DFT results

When ordered Mo0.5W0.5 (Amm2, no. 38) is calculated with r²SCAN, the λe-ph is 0.329 and the 300 K electron mean free path is 15.33 nm.

We ran r²SCAN on TiRu2Si (Fm-3m) and found that its volume is 13.3 A^3/atom.

We ran BEEF-vdW on α-magnesium sesquicarbide ((001) biaxial strain, ε = -3.6%) and found that its volume is 12.3 A^3/atom.

When NaLiH6PtO6 (P3, no. 143) is calculated with PBEsol, the conduction-band effective mass is 1.28 m_e.

When MgAg2SiSSe3 (Cm, no. 8) is calculated with PBEsol, the Debye temperature ΘD from the average sound velocity is 211.8 K.

We ran SevenNet-0 (machine-learned potential) on V6RuPd (Pm-3, no. 200) (remark: without LO-TO splitting) and found that its highest optical phonon frequency at Γ is 252 cm⁻¹.

We ran PBEsol on distrontium cuprate (Sr2CuO3) (Immm, no. 71) ((010) biaxial strain, ε = +2%) and found that its volume is 14.6 A^3/atom. In experiments on unstrained Sr2CuO3 (Immm), the volume is 14.54 Å³/atom (diffraction).

We ran r²SCAN on Al4PAs2Sb (I-4, no. 82) and found that its volume is 23.7 A^3/atom.

We ran r²SCAN on NbV3Pd8 (C2/m, no. 12) and found that its volume is 14.5 A^3/atom.

When SrCaPt2Zn (Imm2) is calculated with r²SCAN, the volumetric mass density is 8.749 g/cc, the mean NN distance is 2.793 Å, the unit-cell parameter a is 4.285 Å, the unit-cell edge length b is 5.727 Å, the c-axis lattice parameter is 9.022 Å and the ⟨dNN⟩ (Pt site, 10-fold coordination) is 2.958 Å.

When Sc2NiPd (P4/mmm, no. 123) is calculated with HSE06 (remark: doubtful: differences from other cells or methods may come from unequal k-meshes, smearings or other settings; without LO-TO splitting), the highest optical phonon frequency at Γ is 275 cm⁻¹.

We ran LDA on Cd3S2Se (Pmn2_1, no. 31) and found that its volume is 25.4 A^3/atom.

We ran r²SCAN on Ti2N2O (I4/mmm) (on the lattice of Hf2N2O) and found that its calculated Eg (direct) is 1.405 eV.

We ran r²SCAN on Pb3Ge5 (Pmm2, no. 25) and found that its DOS near EF (about ±0.4 eV) is 0.177 states/eV per atom.

We ran MACE-MPA-0 (machine-learned potential) on Cs4KClI4 (Immm, no. 71) and found that its volume is 53.5 A^3/atom.

We ran LDA on lithium magnesium borate (LiMgBO3) (P-1, no. 2) and found that its calculated VBM–CBM gap is 4.95 eV.

When ordered Ga0.2Al0.8As (Cm, no. 8) is calculated with HISS, the calculated VBM–CBM gap is 2.35 eV.

When SrLu2S2H4 (I4/mmm) (+0.5% uniaxial strain along [100]) is calculated with HSE06 (remark: without LO-TO splitting), the highest optical phonon frequency at Γ is 1131 cm⁻¹.

When Cs2K2OAt2 (I4/mmm, no. 139) (in the Cs2Rb2OAt2 lattice) is calculated with r²SCAN, the mean NN distance is 3.084 Å and the ⟨dNN⟩ (K site, 2-fold coordination) is 2.872 Å.

When scandium tantalate (ScTaO4) (P2/c, no. 13) (in the ScBiO4 lattice) is calculated with HSE06+BSE, the ground-state direct-exciton binding energy is 0.596 eV, the lowest bright exciton energy is 4.967 eV and the index of refraction n at a wavelength of 589 nm accounting for electron-hole attraction is 2.268.

We ran r²SCAN on In4AlGaN6 (Pm, no. 6) and found that its conduction-band effective mass is 0.08 m_e.

When PdCoO2 delafossite (pressure: 7.5 GPa) is calculated with r²SCAN, the volumetric change is -3.092 %.

When ordered PdSe0.75S1.25 (P3m1, no. 156) is calculated with BEEF-vdW, the ΔHf is -0.18 eV atom⁻¹.

When Cu2SiS3 (Imm2, no. 44) is calculated with r2SCAN+D3(BJ), the calculated VBM–CBM gap is 0.42 eV. In experiments on Cu2SiS3 (phase not stated), the band gap is 2.56 eV.

When SrAg2Ge2 (I4/mmm, no. 139) is calculated with r2SCAN+SOC, the DOS near EF (about ±0.2 eV) is 0.293 states/eV per atom.

We ran r²SCAN on CoAg3C6As6 (P-31m, no. 162) and found that its conduction-band effective mass is 2.69 m_e.

When SrLaCu (Cmcm, no. 63) is calculated with HSE06, the calculated VBM–CBM gap is 0.00 eV.

We ran r²SCAN on TlVF6 (R-3m, no. 166) (in the TlTaF6 lattice) (remark: without LO-TO splitting) and found that its highest optical phonon frequency at Γ is 657 cm⁻¹.

We ran r²SCAN on BAl2N3 (Cmc21) (remark: without LO-TO splitting) and found that its highest optical phonon frequency at Γ is 910 cm⁻¹.

When InAlPSb (Pmm2, no. 25) ((001) biaxial strain, ε = -1%) is calculated with r²SCAN, the unit-cell parameter a is 4.169 Å, the unit-cell edge length b is 4.242 Å, the c-axis lattice parameter is 6.102 Å, the volumetric mass density is 4.532 g/cc, the mean NN distance is 2.520 Å and the smallest first-neighbour distance of phosphorus is 2.432 Å.

When Ca2CuAuZn4Sn2 (Amm2) is calculated with HISS+SOC, the DOS near EF (about ±0.4 eV) is 0.333 states/eV per atom and the enthalpy of mixing ΔH_mix from the I4mm end members CaAuZn2Sn and CaCuZn2Sn is -3.163 meV/atom.

When CaVZnF6 (P312, no. 149) ((0001) biaxial strain, ε = +2.4%) is calculated with PBEsol, the net magnetic moment μ is 0.33 Bohr magnetons per atom.